Simulation summary

Cu<sub>2</sub>BrI (Pmc2<sub>1</sub>, No. 26); SevenNet-l3i5 (machine-learned potential); atomic volume 25.7 Å³ per atom
calcium digermanide (I4/mmm, No. 139); PBEsol; atomic volume 21.3 Å³ per atom
BaPbZr2O6 (Amm2); PBE; atomic volume 15.0 Å³ per atom
Mg<sub>6</sub>CdO<sub>7</sub> (R-3m, No. 166); PBEsol; atomic volume 9.9 Å³ per atom
ZrTiSe<sub>4</sub> (P2<sub>1</sub>/m, No. 11); PBEsol; atomic volume 21.2 Å³ per atom [expt.: ZrTiSe4 (P2/m): volume = 23.13 Å³/atom (diffraction)]
MgZn<sub>6</sub>O<sub>7</sub> (Imm2, No. 44), +3% biaxial strain in the (001) plane; rigid-ion Morse (force field); atomic volume 11.8 Å³ per atom
Na2NiInF7 (Imma); PBE+U; atomic volume 13.9 Å³ per atom
Pb2ZrTiO6 (I4mm); PBEsol; atomic volume 13.3 Å³ per atom
Mg<sub>2</sub>CdZnO<sub>4</sub> (P3m1, No. 156); PBE; atomic volume 13.4 Å³ per atom
Cs<sub>2</sub>MnSnTe<sub>4</sub> (Fddd, No. 70), +3.6% uniaxial strain along [010]; PBE; atomic volume 45.0 Å³ per atom [expt.: unstrained Cs2MnSnTe4 (Fddd): volume = 41.67 Å³/atom (diffraction)]
NbTaCSi (R3m); LDA; atomic volume 13.8 Å³ per atom
Ti9Nb (P-6m2), +1.5% uniaxial strain along [0001]; GFN1-xTB (tight binding); atomic volume 17.3 Å³ per atom
wurtzite CdTe (P63mc); MACE-MPA-0 (machine-learned potential); atomic volume 36.9 Å³ per atom [expt.: CdTe (F-43m): volume = 34.01 Å³/atom (diffraction)]
RhCo11 (Pmm2), +3% biaxial strain in the (100) plane; PBEsol; atomic volume 11.1 Å³ per atom
GeSi3O8 (P2/m), +1% biaxial strain in the (001) plane; PBE; atomic volume 8.5 Å³ per atom
KMnP (P4/nmm); PET-OMat-S (machine-learned potential); atomic volume 26.2 Å³ per atom [expt.: volume = 22.77 Å³/atom (diffraction)]